Simulation summary

ZnBe3Te4 in I-42m | r²SCAN+rVV10 | bulk modulus 59 GPa
LaAl4 in I4/mmm | r2SCAN | bulk modulus 73 GPa
InGa3O6 in P-1 | r2SCAN | bulk modulus 165 GPa
SrIr₂ in Fd3̄m, no. 227 | r2SCAN | bulk modulus 160 GPa; vs experiment: bulk modulus 148.7 GPa (cubic Laves phase C15 (MgCu2 type))